Computed values

Compound & Space group & Case & Method & Remark & Result & experimental value \\
\hline
Be2Cd2SeTe3 & P3m1 & - & r2SCAN & - & volume 27.2 Å3/atom & - \\
Cu2S4TiZn & I-4 & - & PBEsol & - & m_e* 0.76 m0 & - \\
Bi2Cs2Lu2S & I4/mmm & +2.4% uniaxial strain along [100], other dimensions held & BLYP & - & mean density of states in a window of roughly ±0.2 eV centred on E_F 0.286 states/eV per atom & - \\
Al6MoTi & C2/m & - & WC & doubtful: it includes the strain energy of another functional's geometry & E_form -0.37 eV per atom & - \\
tetrafluorosilane (SiF4) & C2/c & on the lattice of GeF4 & r²SCAN+D3(BJ) & doubtful & harmonic mean of the directional hole effective masses 6.965 m0 & - \\
Hf3PdCoPtAl3 & P-6 & - & PBEsol & - & volume 16.4 Å3/atom & - \\
BInPSb & P-4m2 & - & HSE06 & - & theoretical band gap 0.00 eV & - \\
MnNd2ReSn2 & P-4m2 & at 4.5 GPa & PBEsol & doubtful & ΔV/V -5.557 % & - \\
C5H5NSe3 & P-1 & - & r²SCAN+D3(BJ) & without LO-TO splitting & highest Γ-point phonon frequency 3156 cm-1 & - \\
Ni7AuAl4 & Pm & - & rMS-RPBEl & doubtful: it includes the strain energy of another functional's geometry & E_form -0.51 eV per atom & - \\
ordered Hf0.75Zr0.25S2 & R-3m & +2.4% uniaxial strain along [1-100] & HSE06+D3 & - & volume 23.7 Å3/atom & - \\
Mo3Pt5 & Pmm2 & +1.2% uniaxial strain along [100] & SG4 & - & theoretical band gap 0.00 eV & - \\
AlCaIn2Mg & I-4m2 & - & MACE-MPA-0 (machine-learned potential) & - & E_form -0.21 eV per atom & - \\
carbon disulphide (CS2) & Cmce & at 2 GPa & HSE06+D3 & - & lattice parameter a 5.961 angstrom; lattice parameter b 5.188 angstrom; lattice parameter c 8.881 angstrom; density 1.841 g/cm^3; avg. NN distance r_NN 1.540 angstrom; smallest first-neighbour distance of sulfur 1.540 angstrom & CS2 (Cmce): a = 6.344, b = 5.524, c = 8.997 Å (single crystal, 143 K, single-crystal X-ray diffraction, on the paper's own axes); CS2 (Cmce) at ambient pressure: density = 1.554 g/cm³ \\
CoCu6Pt & P-6m2 & on the lattice of CoPtNi6 & r2SCAN & - & net spin moment 0.21 μB/atom & - \\
ordered NiGe0.5Si0.5 & P2_1 & - & r2SCAN & - & lattice parameter a 4.585 angstrom; lattice parameter b 4.524 angstrom; lattice parameter c 4.612 angstrom; density 7.575 g/cm^3; avg. NN distance r_NN 2.357 angstrom; conventional unit-cell parameter β 91.35 deg & - \\